When rhombohedral Hf2Zr2CN3 (R-3m, No. 166) is calculated with PET-OMat-S (machine-learned potential) (remark: without LO-TO splitting), the highest optical phonon frequency at Γ is 583 1/cm.

We ran rigid-ion Morse (force field) on orthorhombic TiGe2O6 (C222, No. 21) (remark: without LO-TO splitting) and found that its highest optical phonon frequency at Γ is 1038 1/cm.

We ran SevenNet-0 (machine-learned potential) on a sheet of Mo2Te3S (+4.8% biaxial strain in its plane) (remark: without LO-TO splitting) and found that its highest optical phonon frequency at Γ is 301 1/cm.

We ran PET-OMat-S (machine-learned potential) on monoclinic Sn2PbSi5 (Pm, No. 6) (remark: without LO-TO splitting) and found that its highest optical phonon frequency at Γ is 456 1/cm.

When tetragonal Au8Sb3As (P4mm, No. 99) is calculated with SevenNet-l3i5 (machine-learned potential) (remark: without LO-TO splitting), the highest optical phonon frequency at Γ is 123 1/cm.

We ran PBEsol on GaAl2 (P-3m1) (+2.4% biaxial strain in the (0001) plane) (remark: doubtful: the k-mesh, or the interpolation on it, may be too coarse; without LO-TO splitting) and found that its highest optical phonon frequency at Γ is 280 1/cm.

We ran LDA on orthorhombic TiWO5 (Amm2, No. 38) (remark: without LO-TO splitting) and found that its highest optical phonon frequency at Γ is 878 1/cm.

When a sheet of Ga2SeS (-1% biaxial strain in its plane) is calculated with PET-OMat-S (machine-learned potential) (remark: without LO-TO splitting), the highest optical phonon frequency at Γ is 327 1/cm.

When HfMoTi2O8 (Pmmm) is calculated with PET-OMat-S (machine-learned potential) (remark: without LO-TO splitting), the highest optical phonon frequency at Γ is 789 1/cm.

Experiment gives LaAlSi (I41md) a highest zone-centre phonon of 422 cm⁻¹ (body-centered tetragonal, LaPtGe-type, single crystal, 300 K, polarized Raman spectroscopy). When LaAlSi (I41md) is calculated with PBEsol+D3(BJ) (remark: without LO-TO splitting), the highest optical phonon frequency at Γ is 445 1/cm.

When hexagonal LiHgSi12 (P6/mmm, No. 191) is calculated with PBE (remark: without LO-TO splitting), the highest optical phonon frequency at Γ is 568 1/cm.

Experiment gives InN (F-43m) a highest zone-centre phonon of 457 cm⁻¹ (film, Raman scattering). When rock-salt indium mononitride ((001) in-plane biaxial strain of -2.25%, no out-of-plane cell relaxation) is calculated with MACE-MPA-0 (machine-learned potential) (remark: without LO-TO splitting), the highest optical phonon frequency at Γ is 301 1/cm.

Experiment gives Ga2S3 (Cc) a highest zone-centre phonon of 407 cm⁻¹ (powder, Raman scattering). When Ga2S3 (R-3c) is calculated with PBEsol (remark: without LO-TO splitting), the highest optical phonon frequency at Γ is 363 1/cm.

Measurements on In2O3 (R-3c) find a highest zone-centre phonon of 590 cm⁻¹ (the highest Raman-active mode, of Eg symmetry, at room temperature, by Raman scattering, on a powder). When corundum-type indium sesquioxide (R-3c, No. 167) (under biaxial strain of +2.4% in the (0001) plane) is calculated with PBE (remark: without LO-TO splitting), the highest optical phonon frequency at Γ is 537 1/cm.

We ran PET-OMat-S (machine-learned potential) on monoclinic ZrTaSi2 (P2_1/m, No. 11) (remark: without LO-TO splitting) and found that its highest optical phonon frequency at Γ is 413 1/cm.

We ran PET-OMat-S+D3(BJ) (machine-learned potential) on ZnTiO3 (Pna21) (+3% biaxial strain in the (001) plane) (remark: without LO-TO splitting) and found that its highest optical phonon frequency at Γ is 750 1/cm.